MACE-MPA-0 (machine-learned potential) run on Y2LuLaO6 (P3m1), -1.5% biaxial strain in the (0001) plane finished: elastic strain energy = 5.078 meV per atom, average of the two in-plane principal stresses (tension taken as positive) = -3.922 GPa
GFN1-xTB (tight binding) run on ordered Si0.5Sn0.5 (P6_3mc) finished: atomic volume = 28 Å3/atom
PET-OMAD-S (machine-learned potential) run on Sn3HfSe8 (Cmmm), at 1 GPa finished: atomic volume = 25 Å3/atom
SevenNet-l3i5 (machine-learned potential) run on BaPbSn2O6 (P4/mmm), +1% uniaxial strain along [100], other dimensions held finished: elastic strain energy = 1.121 meV per atom, σ_uniaxial (tensile > 0) = 2.452 GPa
PBE+D3 run on BiLiF4 (R-3m) finished: atomic volume = 14 Å3/atom [observed: BiLiF4 (I41/a): volume = 13.25 Å³/atom (diffraction)]
r2SCAN run on Mo3VN4 (P-3m1), -1% biaxial strain in the (0001) plane finished: a = 2.807 angstrom, c = 11.21 angstrom, density = 8.572 g/cm^3, avg. NN distance r_NN = 2.127 angstrom, minimum first-shell distance around V = 2.095 angstrom, longest V bond length in the first coordination shell = 2.095 angstrom
PET-OMat-S (machine-learned potential) run on ordered Hf0.25Zr0.5Ti0.25O2 (P-42m), at 7.5 GPa finished: atomic volume = 11 Å3/atom
PET-MAD-S 1.6 (machine-learned potential) run on PbPdSr4 (Pmn2_1), -1.2% uniaxial strain along [010] finished: atomic volume = 36 Å3/atom
revPBE run on SnHfO4 (Cmmm), +1.6% biaxial strain in the (010) plane finished: calculated bandgap energy = 2.2 eV
r2SCAN+D3(BJ) run on MoSTe (R3m) finished: lowest optical phonon frequency at Γ (imaginary shown as negative) = 165.1 1/cm
PBE run on ordered Ge0.5Sn2.5N4 (Pm) finished: atomic volume = 16 Å3/atom
PBEsol run on GaNaK2As2 (Ibam), -3% biaxial strain in the (001) plane (remark: doubtful) finished: static ε_r = 13
PBE run on WMo (Cmmm), -1.5% biaxial strain in the (010) plane finished: atomic volume = 16 Å3/atom
optB86b-vdW run on PdIrMn2 (P4/mmm) finished: max. atomic spin moment m_s = 3.239 Bohr magnetons
PBE run on Ga9Ni2Sr (P6/mmm) finished: magnetization M = 0.0 μB/atom
LDA run on PbTiO2Te (P4/mmm) finished: atomic volume = 18 Å3/atom
PBEsol run on Ni2Pd (P-3m1) finished: electronic DOS in a window of about ±0.2 eV centered on the Fermi energy = 1.669 states/eV per atom, Fermi velocity averaged over the Fermi surface = 2.570 10⁵ m/s, spin polarization around the Fermi energy = -76.88 %, shear modulus (VRH average) = 88.30 GPa, Young's modulus (Voigt–Reuss–Hill average) = 232.6 GPa, C11 = 346.3 GPa
TPSS run on Ge3Sn (P-4m2), +1.2% uniaxial strain along [110] finished: electronic DOS in a window of about ±0.2 eV centered on the Fermi energy = 0.061 states/eV per atom, elastic strain energy = 0.792 meV per atom, σ_uniaxial (tensile > 0) = 0.788 GPa
PBE run on GaScCu2O4 (P-3m1) finished: shear modulus (VRH average) = 48.71 GPa, Young's modulus (Voigt–Reuss–Hill average) = 130.8 GPa, C11 = 198.6 GPa, C12 = 73.41 GPa, C13 = 93.41 GPa
BLYP+SOC run on In2Cd (Fm-3m) (remark: doubtful) finished: Fermi velocity averaged over the Fermi surface = 11.36 10⁵ m/s
r2SCAN+rVV10 run on zinc-blende Si0.5Ge0.5 finished: atomic volume = 21 Å3/atom
PBEsol run on Ba4BiSb (I4mm), -1% biaxial strain in the (001) plane finished: atomic volume = 41 Å3/atom
revPBE run on LiPt6Cd (P4/mmm) finished: electronic DOS in a window of about ±0.2 eV centered on the Fermi energy = 0.716 states/eV per atom
revPBE run on Y2AuAgO4 (P-6m2) finished: electron band mass = 0.74 m_0
revPBE run on TiCrCN (R3m) finished: atomic volume = 10 Å3/atom
PBEsol run on CsCl-type LiAu (Pm-3m), +3.6% shear strain between [001] and [110] finished: electronic DOS in a window of about ±0.2 eV centered on the Fermi energy = 0.240 states/eV per atom, Fermi velocity averaged over the Fermi surface = 11.19 10⁵ m/s, elastic strain energy = 2.973 meV per atom, shearing stress (τ) = 1.806 GPa
LDA run on AuInSb2 (R3m) finished: density = 7.541 g/cm^3, avg. NN distance r_NN = 2.676 angstrom, a = 4.421 angstrom, c = 21.68 angstrom, mean distance d_avg of the 4 nearest atoms from the Au site = 2.647 angstrom
HSEsol run on GeSi2 (C2/m) finished: calculated bandgap energy = 1.0 eV
PET-OMAD-S (machine-learned potential) run on ZrZnH6 (R-3m), at 10 GPa finished: atomic volume = 6 Å3/atom
PBE run on Ti2ZrPb3O9 (P4mm), +1% uniaxial strain along [110] finished: hole effective mass (harmonic mean over directions) = 0.612 m_0, elastic strain energy = 0.653 meV per atom, σ_uniaxial (tensile > 0) = 1.286 GPa
PBEsol run on ordered Ta0.5Nb0.5C (P-6m2), +1.5% biaxial strain in the (10-10) plane finished: atomic volume = 12 Å3/atom
PBE run on ordered Ge0.75Si0.25O2 (C2/m) finished: hole effective mass (harmonic mean over directions) = 1.335 m_0